r2SCAN gives CuPd8Sb2 in Immm a volume of 16 Å³ per atom. rev-vdW-DF2 predicts that tsumoite (BiTe) has a volume of 35 Å³ per atom. Measurements on BiTe (P-3m1) find a volume of 33.89 Å³/atom (diffraction). r2SCAN predicts that Pd2CaO4 in I4_1/a has a volume of 12 Å³ per atom. r2SCAN+U gives TiFe11O16 in Pnnm a volume of 11 Å³ per atom. PBEsol gives Hf2Si in I4/mcm a volume of 18 Å³ per atom. r2SCAN predicts that Ir2Zr4N in Fd-3m has a volume of 17 Å³ per atom. r2SCAN gives Os2Mo in C2/m a volume of 15 Å³ per atom. r2SCAN predicts that GePo2O6 in P2_1/c has a volume of 14 Å³ per atom. r2SCAN gives ZrTe in P-6m2 a volume of 24 Å³ per atom. In experiments on it, the volume is 23.63 Å³/atom (diffraction). HSE06 gives Sn2Ga2Ca3SiO12 in I4_1/acd a volume of 12 Å³ per atom. r2SCAN gives Sr3NiIrO6 in R-3c a volume of 13 Å³ per atom. r2SCAN+rVV10 gives BaCsBr3 in R3c a volume of 45 Å³ per atom.